Simulation summary

TiO2 in Pnma, (001) surface, 9.0 Å film
functional: r²SCAN
electron affinity χ: 3.8 eV
experiment: TiO2 (phase not stated): electron affinity = 4.2 eV (approximate, solar cell photoanode)

CuPt-ordered InAlP2 (11-20) surface, 10.1 Å film
functional: HSE06@PBE
ionization potential (IP): 5.9 eV

RhO2 in #136, N_O, 1 in 16
functional: PBE
a: 4.532 angstrom
unit cell dimension c: 3.108 angstrom
average nearest-neighbor distance at the 3-coordinate dopant site: 1.907 angstrom
volume change per atom: 0.114 %

Co4Pt2Ni in #12
functional: EAM (force field)
V/N: 12 Å³ per atom

HfPtSi in Pnma, neutral H interstitial, 24-atom cell, from the pure elements
functional: PBEsol
formation energy E_f: 0.2 eV

Cs2CdHgCl6 in #225
functional: PW91
remark: doubtful: it includes the strain energy of another functional's geometry
CsCdCl3–CsHgCl3 mixing energy (Pm-3m endmembers as reference): 4.195 meV per atom

NiAs-type MgTe (10-10) surface in #194, 7.2 Å film
functional: PBEsol
E_surf: 0.5 J m⁻²

LiAg3 in #221
functional: r²SCAN
V/N: 17 Å³ per atom

HfPbSi4N8 in #160
functional: PET-MAD-S 1.6 (machine-learned potential)
V/N: 11 Å³ per atom

Pb3SeTe2 (1 1 0) surface in #139, 12.7 Å film
functional: PBEsol
average nearest-neighbor distance: 2.977 angstrom
film thickness (nucleus to nucleus): 9.795 angstrom
minimum interatomic distance: 2.827 angstrom

Si5C2Ge3 (0 1 0) surface in #8, 7.1 Å film
functional: r²SCAN
electron affinity χ: 4.8 eV

GaS in #166, 2D sheet, 2 layers
functional: HSE06@PBE
calculated minimum direct band gap: 2.949 eV
experiment: GaS (3-layer polytype, R-3m): band gap = 2.55 eV (film, room-temperature photoluminescence)

cubic perovskite SrTiO3
functional: PBEsol
longitudinal wave speed cL in a polycrystal: 8.156 km s⁻¹
vt (polycrystal): 4.766 km s⁻¹
Debye temperature from elastic wave velocities: 690.1 K
experiment: longitudinal speed of sound = 8.03 km/s (perovskite, isotropic aggregate value), transverse speed of sound = 4.78 km/s (perovskite structure, polycrystal), Debye temperature = 515 K (from heat capacity below 9 K, on a single crystal)

alpha-LiBO2 (0 1 0) surface, 6.6 Å film
functional: PBEsol
ionization potential (IP): 6.4 eV

La2Ni2In in #127
functional: r²SCAN
ΔEf: -0.5 eV per atom

GaAl3O6 (11-20) surface in #148, 9.8 Å film
functional: PBEsol
electron affinity χ: 4.2 eV